Task: estimate the DFT-r2SCAN result for CuGaSi2 (Imm2).
Answer: atomic volume 17.8 Å³ per atom

Q: What does r2SCAN+rVV10 give for Nb3P4 (P6_3/mmc, no. 194)?
A: The atomic volume is 16.5 Å³ per atom.

Q: What does r2SCAN+U+rVV10 give for Ni2W3Cl14 (P-1)?
A: The atomic volume is 25.0 Å³ per atom.

Q: What does DFT-r2SCAN give for Ta3C (P-1, no. 2)?
A: The atomic volume is 15.0 Å³ per atom.

Experimentally, MgIn (P4/mmm) has a volume of 23.03 Å³/atom (diffraction).
Q: What does DFT-r2SCAN give for MgIn (P4/mmm, no. 123) (non-spin-polarized)?
A: The atomic volume is 22.7 Å³ per atom.

Task: estimate the DFT-PBEsol result for AuAl (P2_1/m, no. 11).
Answer: atomic volume 16.9 Å³ per atom

Task: estimate the r2SCAN+rVV10 result for Au2Ir2Te5 (C2/m, no. 12).
Answer: atomic volume 24.4 Å³ per atom

Task: estimate the DFT-r2SCAN result for Sc8FeRu3Cd4 (Pm-3m).
Answer: atomic volume 18.7 Å³ per atom

Q: What does DFT-r2SCAN give for AcAg3Sc2O6 (P63/mcm)?
A: The atomic volume is 16.0 Å³ per atom.

Q: What does DFT-r2SCAN give for ZrNbSi2 (Pmn2_1, no. 31)?
A: The atomic volume is 16.4 Å³ per atom.

Task: estimate the r2SCAN+rVV10 result for Cr2WSe5 (C2/m, no. 12).
Answer: atomic volume 20.2 Å³ per atom

In experiments on LaH2 (Fm-3m), the volume is 15.09 Å³/atom (diffraction).
Q: What does DFT-r2SCAN give for fluorite-type LaH2?
A: The atomic volume is 15.2 Å³ per atom.

Task: estimate the DFT-r2SCAN result for Ba2ZnZrS5 (P-1).
Answer: atomic volume 25.4 Å³ per atom

Q: What does DFT-r2SCAN give for LiNi2O4 (Fd-3m, no. 227)?
A: The atomic volume is 9.2 Å³ per atom.

Q: What does DFT-r2SCAN give for Ba3Cu2Ga (C2/m, no. 12)?
A: The atomic volume is 36.0 Å³ per atom.

Task: estimate the DFT-r2SCAN result for Na2OsF7 (Pnma, no. 62).
Answer: atomic volume 16.6 Å³ per atom